formula	symmetry	system	functional	remark	result	expt.
cubic ordered Sn0.5Ge0.5	F-43m, cubic	(001) in-plane biaxial strain of -3%	PET-OMAD-S (machine-learned potential)	-	energy difference ΔE with respect to the unstrained lattice 12.50 meV atom⁻¹; average of the two in-plane principal stresses (tension taken as positive) -2.314 GPa	-
trigonal Pb2SnI6	P-3m1, trigonal	-	rVV10	-	lowest optical-branch frequency at the BZ center (negative for an imaginary mode) 15.84 cm⁻¹	-
VMoN2	P-6m2	+1% biaxial strain in the (0001) plane	r2SCAN meta-GGA	-	average volume per atom 9.4 Å³/atom	-
chalcopyrite copper indium diselenide	I-42d, tetragonal	(001) in-plane biaxial strain of -1.5%	DFT (PBEsol)	-	lowest optical-branch frequency at the BZ center (negative for an imaginary mode) 55.67 cm⁻¹	-
rhombohedral NbSi6C7	R3m, rhombohedral	-	GFN1-xTB (tight binding)	-	N(E) within ~0.4 eV of E_F 0.233 states/eV per atom	-
hexagonal AgAu4Al	P-6m2, hexagonal	-	DFT (PBEsol)	-	ΔH_f -0.15 eV atom⁻¹	-
Li2InSn	Fm-3m	at 2 GPa	PET-OMat-S (machine-learned potential)	-	average volume per atom 18.9 Å³/atom	-
monoclinic Sb2GaP2As	Cm, monoclinic	-	PET-OMat-S (machine-learned potential)	-	average volume per atom 29.2 Å³/atom	-
cubic HoPtBi	F-43m, cubic	-	DFT (PBEsol)	not the ground state	N(E) within ~0.2 eV of E_F 2.098 states/eV per atom; mean carrier speed at the Fermi energy 0.903 10⁵ m/s; spin polarisation near the Fermi level -88.15 %; maximum atom-resolved spin moment 3.606 μ_B	-
MnP-type chromium monophosphide	Pnma, orthorhombic	-	DFT-LDA	-	average volume per atom 11.5 Å³/atom	volume = 12.47 Å³/atom (diffraction)
BiInBr6	-	two-dimensional crystal	DFT (PBEsol)	-	unit-cell edge length a 7.007 Å; average nearest-neighbour interatomic distance 2.711 Å; vertical height h between the lowest and highest atoms 3.188 Å; shortest Br–neighbor distance in the first coordination shell 2.689 Å; maximum first-shell bond length around bromine 2.865 Å	-
rhombohedral ordered AlP0.5Sb0.5	R3m, rhombohedral	-	revPBE	-	computed band gap 0.50 eV	-
cubic BeGdZn12	Fm-3c, cubic	-	PBE+U	-	maximum atom-resolved spin moment 6.950 μ_B	-
K2MoCl3Br3	R3m	-	PET-OMat-S (machine-learned potential)	-	ΔH_f -1.41 eV atom⁻¹	-
trigonal NbWS2Se2	P3m1, trigonal	(0001) in-plane biaxial strain of -0.8%	DFT (PBE)	-	N(E) within ~0.2 eV of E_F 0.455 states/eV per atom	-
orthorhombic ordered Hf0.5Zr0.5O2	Pmmn, orthorhombic	(001)-plane biaxial strain: +2%, cell clamped out of plane	HSE06@PBE	-	computed band gap 5.93 eV	-
cubic CoNiAl	F-43m, cubic	-	DFT (PBEsol)	-	net magnetic moment μ 0.53 μ_B/atom	-
LiBiO3	R-3c	-	DFT (PBEsol)	-	lowest optical-branch frequency at the BZ center (negative for an imaginary mode) -169.1 cm⁻¹	-
L12 YPd3	Pm-3m, cubic	-	r2SCAN+rVV10	-	N(E) within ~0.2 eV of E_F 0.469 states/eV per atom; mean carrier speed at the Fermi energy 4.695 10⁵ m/s	-
SnGeO4	Cmmm	-0.8% uniaxial strain along [100]	DFT (PBE)	-	lowest optical-branch frequency at the BZ center (negative for an imaginary mode) 117.0 cm⁻¹	-
wurtzite cadmium telluride	P63mc, hexagonal	-	PBE+SOC	-	C44 10.87 GPa; Poisson's ratio (Hill) 0.335; speed of sound (longitudinal, polycrystalline) 3.068 km/s; transverse sound velocity v_t of the polycrystalline aggregate 1.528 km/s; θ_D from the mean sound velocity 154.2 K	CdTe (F-43m): Poisson's ratio = 0.4, Debye temperature = 160.8 K (from elastic constants, limit T to 0 K); CdTe (zincblende, F-43m): longitudinal speed of sound = 3.4 km/s (300 K), transverse speed of sound = 1.7 km/s (300 K)
rhombohedral TiSiC2	R3m, rhombohedral	(0001) in-plane biaxial strain of -1%	HSEsol	-	computed band gap 1.98 eV	-
tetragonal Al4N2AsSb	P-42m, tetragonal	-	PET-OMAD-S (machine-learned potential)	-	average volume per atom 16.5 Å³/atom	-
monoclinic Ge2CO6	C2, monoclinic	(001) in-plane biaxial strain of +0.8%	HSE06@PBE	-	computed minimum direct band gap 5.750 eV	-